[r2SCAN+rVV10] HgIn2Se4 [I-4]: computed energy band gap = 1.00 eV [observed: band gap 1.58 eV (experimental column of Table 2)]
[hybrid DFT (HSE06)] ordered Cd₀.₅Zn₀.₅Se [No. 115]: computed energy band gap = 1.77 eV [observed: Cd0.5Zn0.5Se (alloy, F-43m): band gap 2.1 eV (experimental value quoted from Adachi's 2009 compilation)]
[DFT (r2SCAN)] TaNiGa [No. 216]: computed energy band gap = 0.54 eV
[hybrid DFT (HSE06)] CaBi₂Mg₂Si₃O₁₂ [No. 142]: computed energy band gap = 4.42 eV
[r2SCAN+rVV10] scandium disilicate (Sc₂Si₂O₇) [No. 96]: computed energy band gap = 5.15 eV
[hybrid DFT (HSE06)] LiGeNbO₅ [No. 14]: computed energy band gap = 5.04 eV
[r2SCAN+rVV10] BiOCl [P4/ncc]: computed energy band gap = 3.14 eV [observed: BiOCl (tetragonal, P4/nmm): band gap 3.2 eV]
[HSE06+D3] SiSF₈ [No. 160]: computed energy band gap = 7.19 eV
[hybrid DFT (HSE06)] K₂Ge₂O₃ [No. 199]: computed energy band gap = 2.42 eV
[hybrid DFT (HSE06)] Mg₃VSe₄ [No. 221]: computed energy band gap = 2.55 eV
[hybrid DFT (HSE06)] dolomite-type MgSn(BO₃)₂: computed energy band gap = 5.90 eV
[hybrid DFT (HSE06)] delafossite CuScO2 [R-3m]: computed energy band gap = 3.59 eV [observed: optical gap 3.88 eV (3-layer polytype, powder, UV-vis absorption spectra)]
[hybrid DFT (HSE06)] Na₁₂Bi₄O₁₁ [No. 8]: computed energy band gap = 1.79 eV
[DD-r2SCANH with spin-orbit coupling] SrWSiN4 [P1]: computed energy band gap = 4.55 eV
[hybrid DFT (HSE06)] arsenic pentaselenide (As₂Se₅) [No. 40]: computed energy band gap = 1.78 eV
[r2SCAN+U] Ca9FeO10 [C2/m]: computed energy band gap = 2.78 eV
[hybrid DFT (HSE06)] RbK₂InAs₂ [No. 72]: computed energy band gap = 1.11 eV
[hybrid DFT (HSE06)] K4CuIn5Se10 [P-1]: computed energy band gap = 2.44 eV
[hybrid DFT (HSE06)] ZnInAl2As3Se [Pmm2]: computed energy band gap = 1.72 eV
[hybrid DFT (HSE06)] Be₂SiTe₄ [No. 82]: computed energy band gap = 1.13 eV
[r2SCAN+rVV10] TlSe-type In₀.₅Ga₀.₅Se: computed energy band gap = 0.00 eV
[DFT (r2SCAN)] Cu7B6Se6 [P-1]: computed energy band gap = 0.00 eV
[hybrid DFT (HSE06)] CsSbTe₄ [No. 2]: computed energy band gap = 0.96 eV
[rev-vdW-DF2] orthorhombic Sb2Se3 [Pnma]: computed energy band gap = 0.79 eV [observed: band gap 1.2 eV (orthorhombic, 0 K, approximate)]